DFT results

Cr$_4$C$_3$N (P$\bar{6}$m2) by r2SCAN => net magnetization 0.0 μB/atom
Fe$_{10}$MnTa$_9$Sb$_{10}$ (P$\bar{4}$m2), double counting: fixed, bands: r2scan, kelvin: 600 by r²SCAN+DMFT at 600 K with a fixed double counting, paramagnetic, with an assumed rate for phonons => ρ(T = 600 K) calculated within DMFT 3205 uOhm cm
AlCd$_2$AgS$_4$ (I$\bar{4}$2m) by r2SCAN => net magnetization 0.0 μB/atom
BaAl4SnTe8 (C2) by PBE0 => ΔE$_f$ -0.8 eV per atom
Co$_5$Mn$_6$Ge (Cmmm) by r2SCAN => mean atomic volume 12 Å³ per atom
BaSbO$_3$ (Fm$\bar{3}$m), gap: G0W0 by G0W0 from r²SCAN => calculated G0W0 direct quasiparticle gap 3.01 eV
Mg$_5$CuO$_6$ (C2/m) by r²SCAN+U => net magnetization 0.0 μB/atom
3R-copper(I) aluminate by Slack's formula on r²SCAN+U's elastic constants => κ$_{lat}$ at room temperature from Slack's equation 17.8 W/mK; vs observed: thermal conductivity 3.5 W/(m K) (delafossite, 298 K)
Cr$_2$Y$_2$O$_7$ (I4$_1$/a) by r²SCAN+U => bulk modulus B$_0$ 209 GPa
InAl3S6 (R3) by r²SCAN with the gap of HSE06, with independent particles => extinction coefficient k of the film at 532 nm 0.00, film refractive index at 532 nm 2.74
CuTcSc$_2$ (Fm$\bar{3}$m) by r2SCAN => bulk modulus B$_0$ 119 GPa
Be$_2$SeS(110) slab (I$\bar{4}$2d) by r²SCAN+rVV10 => E$_{surf}$ 0.8 J/m^2
TaInPtO$_6$(110) slab (P4$_2$nm) by r2SCAN => work function 6.7 eV
gallium(III) nitride (GaN) (Pm$\bar{3}$n) by r2SCAN => net magnetization 0.0 μB/atom
silicon dioxide (SiO$_2$) (Fddd) by r2SCAN => ΔE$_f$ -3.0 eV per atom; vs observed: SiO2 (P3221): formation enthalpy -910.6 kJ/mol (298.15 K, CODATA key value)
corundum-type Ta$_2$Mg$_4$O$_9$ by Boltzmann equation in r²SCAN => proportion of κ$_L$ due to wave-like phonon tunnelling at room temperature (Boltzmann equation, r2SCAN) 6.70 %, ratio of largest to smallest principal lattice thermal conductivity at room temperature from the phonon Boltzmann equation at the r²SCAN level 1.12, lowest directional κ$_L$ at room temperature (r2SCAN, phonon BTE) 7.52 W/mK, average relative linewidth ⟨Γ/ω⟩ at room temperature from the r2SCAN phonon Boltzmann equation 1.62 %, isotropic average of the lattice thermal conductivity tensor at room temperature (Boltzmann transport, r2SCAN meta-GGA) 7.82 W/mK, average lattice thermal conductivity at room temperature for a grain size of 20 nm (r2SCAN) 2.6 W/mK